Computed values

Calculations on tetragonal CaTiO3 (space group I4/mcm) (-1% uniaxial strain along [110]) with r2SCAN meta-GGA yield a mean atomic volume of 11.2 A^3/atom. As measured, unstrained CaTiO3 (I4/mcm) has a volume of 11.76 Å³/atom (298 K, diffraction).

Calculations on Rb₂PbO₃ (space group Cmcm) (-0.8% uniaxial strain along [100]) with PBE+D3 yield a strain energy of 0.249 meV atom⁻¹ and a tension-positive uniaxial stress of -0.486 GPa.

Calculations on BiScO₃ (space group P4mm) (on the lattice of BiFeO3) with rev-vdW-DF2 yield a calculated E_gap of 1.40 eV.

With GGA-PBE, we obtain for BaSrTiSnO₆ (space group P4₂/mmc) (remark: doubtful) a me* of 0.49 m_0.

With PW91, we obtain for Bi₂MnFeO₆ (space group P4/mmm) (at 16 GPa) a DOS near EF (about ±0.2 eV) of 0.336 states/eV per atom, a spin polarisation near the Fermi level of -43.31 % and a largest local spin magnetic moment μ_spin of 3.085 μB.

With revPBE, we obtain for CoAg (space group P6̄m2) a mean atomic volume of 15.0 A^3/atom.

Calculations on perovskite MgGeO₃ (+1% biaxial strain in the (001) plane) with DFT-LDA yield a strain energy of 2.508 meV atom⁻¹ and a half-trace of the in-plane stress tensor (compression negative) of 4.389 GPa.

With GGA-PBE, we obtain for YLuSe₂F₂ (space group R3̄m) (-1.6% biaxial strain in the (0001) plane) a cell length a of 3.973 Å, a c-axis lattice parameter of 26.94 Å, a calculated density of 6.221 g cm⁻³, a nearest-neighbor distance averaged over all atoms of 2.560 Å, a shortest center-to-vertex distance in the F coordination polyhedron of 2.330 Å and a d_max from F to its first coordination shell of 2.434 Å.

Calculations on Ni3Cu3Sn2 (space group Pm) (-3% biaxial strain in the (001) plane) with DFT-LDA yield a mean atomic volume of 12.4 A^3/atom.

Calculations on Mg4SSeTe2 (space group P-42m) (+0.5% biaxial strain in the (001) plane) with SCAN yield a mean atomic volume of 28.6 A^3/atom.

Calculations on hexagonal CsMgCl₃ (space group P6₃/mmc) (-4.5% biaxial strain in the (0001) plane, other dimensions held) with PET-OMAD-S (machine-learned potential) yield a lowest zone-center optical phonon frequency (negative if imaginary) of 37.45 cm-1.

With GGA-PBEsol, we obtain for PbZrO3 (space group Amm2) (+1.5% uniaxial strain along [010]) a cell length a of 4.102 Å, a b-axis lattice constant of 5.951 Å, a c-axis lattice parameter of 5.959 Å, a calculated density of 7.908 g cm⁻³, a nearest-neighbor distance averaged over all atoms of 2.098 Å and a shortest center-to-vertex distance in the Pb coordination polyhedron of 2.347 Å. In the lab, PbZrO3 (Amm2) shows a = 4.134, b = 5.89, c = 5.897 Å (diffraction, on the paper's own axes). In the lab, unstrained PbZrO3 (Pbam) shows a density of 8.3 g/cm³.

With GGA-PBEsol, we obtain for ordered Mg₀.₂₅Zn₀.₇₅O (space group P3m1) (-1.2% biaxial strain in the (11-20) plane) a calculated E_gap of 1.12 eV. In experiments on Mg0.25Zn0.75O (alloy, P63mc), the band gap is 3.83 eV (film, optical absorption).

With SevenNet-0 (machine-learned potential), we obtain for LaRhSi₃ (space group I4mm) a ΔHf of -0.85 eV atom⁻¹.

Calculations on Zr5Bi3As (space group P63/mcm) with MACE-MPA-0 (machine-learned potential) yield a shear modulus (VRH average) of 63.41 GPa, a Hill-averaged Young's modulus of 159.5 GPa, an elastic modulus C11 of 212.1 GPa, an elastic modulus C12 of 74.43 GPa, an elastic modulus C13 of 68.85 GPa and an elastic modulus C33 of 152.3 GPa.

Calculations on PbSi₅C₆ (space group P31m) with PET-OMat-S (machine-learned potential) yield an incompressibility of 183 GPa.

With PET-MAD-S 1.6 (machine-learned potential), we obtain for ZrN (space group P6₃/mmc) a mean atomic volume of 12.0 A^3/atom. As measured, ZrN (Fm-3m) has a volume of 11.99 Å³/atom (diffraction).

With GGA-PBE, we obtain for KCo₂Hg₉ (space group P6/mmm) (-2% uniaxial strain along [1-100]) a DOS near EF (about ±0.4 eV) of 0.727 states/eV per atom, a spin polarisation near the Fermi level of -46.63 %, a largest local spin magnetic moment μ_spin of 1.310 μB, a strain energy of 0.818 meV atom⁻¹ and a tension-positive uniaxial stress of -0.504 GPa.

With PBE+U, we obtain for Zn₂VAsO₇ (space group C2/m) (C2/m order with 100% unlike pairs) a mean atomic volume of 12.5 A^3/atom.

Calculations on ordered Zn₀.₂₅Cd₀.₇₅Se (space group P4̄3m) with GGA-PBE yield a hole effective mass (harmonic mean over directions) of 0.166 m_0.

With SevenNet-l3i5 (machine-learned potential), we obtain for Ni₅CuSn₆ (space group P3̄m1) (remark: without LO-TO splitting) a highest phonon wavenumber at q = 0 (without LO–TO splitting) of 257 cm-1.

Calculations on wurtzite SiC (-2% biaxial strain in the (0001) plane) with Tersoff (force field) yield a mean atomic volume of 10.0 A^3/atom. Measurements on unstrained SiC (P63mc) find a volume of 10.34 Å³/atom (diffraction).

Calculations on HfTi2Si3 (space group Cmmm) with GGA-PBEsol yield a ΔHf of -0.57 eV atom⁻¹.

With GGA-PBEsol, we obtain for ordered In₀.₅Al₀.₅N (space group P4̄m2) a total energy with respect to the Pmn21 structure of 3.97 meV atom⁻¹.